Calculated properties

Compound; Symmetry; Case; Functional; Remark; Calculated energy band gap [eV]; observed
Mg3Sn3Se2Te4; No. 12; uniaxially strained by +1% along [001]; optB88-vdW; doubtful: the gap is so narrow that the bands may be crossed or inverted; 0.09; -
niobium monoxide; No. 187; -; PBEsol+DMFT; -; 0.00; NbO (Pm-3m): band gap 0 eV (a metal, no gap)
rock-salt InP; Fm-3m; -; HSEsol; -; 0.00; InP (phase not stated): band gap 1.41 eV (77 K, direct)
Co4NiCu3; No. 166; -; TM; -; 0.00; -
RbGeCl3; Pmn21; -; hybrid DFT (HSE06); -; 4.25; RbGeCl3 (P21/m): optical gap 3.9 eV (powder, UV-visible absorption edge)
selenium(IV) oxide; No. 26; at a pressure of 2 GPa; B1WC; -; 5.13; -
MgHgZnSe3; No. 44; -; hybrid DFT (HSE06); -; 1.60; -
Hf2VB6; No. 191; -; PBEsol+DMFT; -; 0.00; -
MgGa2Te4; No. 40; -; revTPSS; -; 0.41; -
Gd3Si7; Cmmm; -; HSEsol; -; 0.00; -
La4AsPTe2; No. 25; ε_biax = -3% in the (001) plane; hybrid DFT (HSE06); -; 0.00; -
P2TeSeS; No. 12; -; PBEsol+D3(BJ); doubtful: it relaxed to a cell whose proportions differ from the given one's by over 8%; 0.21; -
MoPdS4; P21/c; -; hybrid DFT (HSE06); -; 0.00; -
C6H16O14; No. 2; at a pressure of 2 GPa; HSE06+D3; -; 7.01; -
CISb; Pmmn; -; HSE06+D3; -; 2.21; -
CaNiCoC2; No. 119; -; hybrid DFT (HSE06); -; 0.00; -
1T-molybdenum(IV) sulfide; -; -; HSE06+D3(BJ); -; 0.00; -
ScIn3AlN5; No. 44; -; r2SCAN+SOC; -; 0.87; -
Sb4TeSe3Br4; No. 156; -; HSE06+D3; -; 1.42; -
Ti3InN; No. 221; (001) plane strained biaxially by +2%, remaining dimensions unchanged; DFT (r2SCAN); -; 0.00; -
alpha-krypton difluoride; -; at a pressure of 0.5 GPa; DD-RSH-CAM; -; 8.85; -
MnPb4; No. 69; (001) plane strained biaxially by +2%, remaining dimensions unchanged; DFT-PBEsol; not the ground state; 0.00; -
C12H14N4O6Zn; No. 2; -; OFR2; -; 2.40; -
Cs2PtBi2; No. 63; -; hybrid DFT (HSE06); -; 0.96; -
PtPd2NiGe4; Pm; -; HSE12s; -; 0.00; -
ZnCdSeTe; P3m1; -; PBE0; -; 2.34; -
platinum monosulfide; No. 216; -; DFT (LDA); -; 0.00; PtS (P42/mmc): band gap 0.64 eV (thermal gap)
In4Ga3P5Bi2; R3m; -; AM05; -; 0.00; -
Co4IrAl5; P4/mmm; -; PBEsol+SOC; -; 0.00; -
C10H8N2S2; P21/c; at 1 GPa; LC-ωPBE; -; 8.38; -
diantimony trioxide; No. 11; -; HSE06+D3(BJ); -; 3.88; Sb2O3 (senarmontite, Fd-3m): band gap 4.2 eV
Y3Li4Ge4; No. 71; -; hybrid DFT (HSE06); -; 0.00; -